Computed values

cubic V4GaSe8 by r2SCAN => magnetic moment per atom 0.39 μB/atom; vs experiment: V4GaSe8 (rhombohedral distorted lacunar spinel, R3m): saturation moment per atom 0.06538 μB (1.8 K, SQUID magnetometry)